DFT-PBEsol run on rhombohedral AgNaF2 (space group R-3m) finished: bulk modulus = 39 GPa
rVV10 run on monoclinic NbTaCSe2 (space group C2/m) finished: bulk modulus = 68 GPa
PET-OMAD-S+D3(BJ) (machine-learned potential) run on tetragonal Al4NPAs2 (space group I-4) finished: bulk modulus = 100 GPa
DFT-PBEsol run on TaPd2Ni (space group P4/mmm) finished: bulk modulus = 233 GPa
HISS run on cubic NiMo3 (space group Pm-3n) finished: bulk modulus = 291 GPa
DFT-PBEsol run on trigonal Mg2CaSb2 (space group P-3m1), external pressure of 8 GPa finished: bulk modulus = 73 GPa
DFT-PBEsol run on cubic BiHgBaK (space group F-43m) finished: bulk modulus = 24 GPa
DFT-PBEsol run on Fe3CoMn2 (space group P4/mmm) (remark: doubtful) finished: bulk modulus = 214 GPa
DFT-r2SCAN run on tetragonal Al2RhRu (space group P4/mmm) finished: bulk modulus = 221 GPa
DFT-PBEsol run on Ni4Mn3Cu (space group Fmm2) (remark: doubtful) finished: bulk modulus = 163 GPa
SevenNet-l3i5 (machine-learned potential) run on tetragonal MnTa2Ti (space group P4/mmm) finished: bulk modulus = 182 GPa
PET-OMAD-S+D3(BJ) (machine-learned potential) run on LiNbO3-type MgTiO3 (space group R3c) finished: bulk modulus = 179 GPa; vs expt.: MgTiO3 (R-3): bulk modulus 161 GPa (single crystal, high-pressure single-crystal X-ray diffraction)
PET-OMat-S+D3(BJ) (machine-learned potential) run on trigonal ordered Mg0.375Zn0.625S0.625Se0.375 (space group P3m1) finished: bulk modulus = 64 GPa
DFT-PBEsol run on trigonal Ti2Si3C5 (space group P3m1) finished: bulk modulus = 195 GPa
PET-OMAD-S+D3(BJ) (machine-learned potential) run on tetragonal ordered Na0.5Li0.5InSe2 (space group I-4) finished: bulk modulus = 34 GPa
DFT-r2SCAN run on tetragonal Ga3BN2P2 (space group P-4m2) finished: bulk modulus = 149 GPa
MACE-MPA-0 (machine-learned potential) run on Cu2MnI4 (space group I-42m) finished: bulk modulus = 16 GPa
PET-OMat-S (machine-learned potential) run on tetragonal Pb2HfSiO8 (space group I-4m2) finished: bulk modulus = 135 GPa
MACE-MPA-0 (machine-learned potential) run on TiMo2Nb3C3 (space group R3) finished: bulk modulus = 234 GPa
DFT-PBEsol run on tetragonal MgCs2SiTe4 (space group I-42m) finished: bulk modulus = 17 GPa
DFT-PBEsol run on tetragonal Al4Ti2Lu (space group I4/mmm) finished: bulk modulus = 103 GPa
MACE-MPA-0+D3(BJ) (machine-learned potential) run on monoclinic ordered Ba0.5Sr0.5ScSe3 (space group Cm) finished: bulk modulus = 37 GPa
PET-OMat-S (machine-learned potential) run on tetragonal Al3Au5 (space group P4/mmm) finished: bulk modulus = 127 GPa
PET-OMAD-S (machine-learned potential) run on cubic FeTiTe (space group F-43m) finished: bulk modulus = 199 GPa
PET-OMat-S+D3(BJ) (machine-learned potential) run on Sb3ScSe2S2Te2 (space group Cm) finished: bulk modulus = 39 GPa
HSE12s run on BaAu2Zn2 (space group I4/mmm) finished: bulk modulus = 56 GPa
PET-OMat-S (machine-learned potential) run on monoclinic GeCdSn2SbAs3 (space group Cm) finished: bulk modulus = 35 GPa
MACE-MPA-0 (machine-learned potential) run on rhombohedral Nb2ZrC2 (space group R-3m) finished: bulk modulus = 243 GPa
PET-MAD-S 1.6 (machine-learned potential) run on tetragonal Mo3TiNb4 (space group P4/mmm) finished: bulk modulus = 136 GPa
PET-OMat-S (machine-learned potential) run on trigonal CuIrLaCa (space group P3m1) finished: bulk modulus = 62 GPa
SevenNet-0 (machine-learned potential) run on tetragonal Sn2Ni2CaO7 (space group I4/mmm) (remark: not the ground state) finished: bulk modulus = 151 GPa
MACE-MPA-0+D3(BJ) (machine-learned potential) run on In4SiGe3O14 (space group P1) finished: bulk modulus = 120 GPa